DFT results

[r2SCAN] ZrPtGa in P-62c, (10-10) surface, ending in Zr over Pt2Ga2: WF = 4.21 eV
[HSE06] Zn3Se2S(13-3) slab in No. 9, outermost layer Zn3Se2S, subsurface Zn3Se2S, from the bulk band edges: ionization potential = 6.41 eV
[r2SCAN] Mo2SbS2 in No. 11: mean atomic volume = 19.2 Å³/atom [experiment: volume 18.68 Å³/atom (diffraction)]
[HSE06] zinc-blende ZnS in F-43m, N on S's site (remark: further charges may be stable): ε(1+/2+) − E_v = 0.02 eV, E_c − ε(1+/2+) = 3.35 eV, ε(0/1+) − E_v = 0.07 eV, E_c − ε(0/1+) = 3.30 eV, ε(1-/0) − E_v = 0.33 eV, E_c − ε(1-/0) = 3.04 eV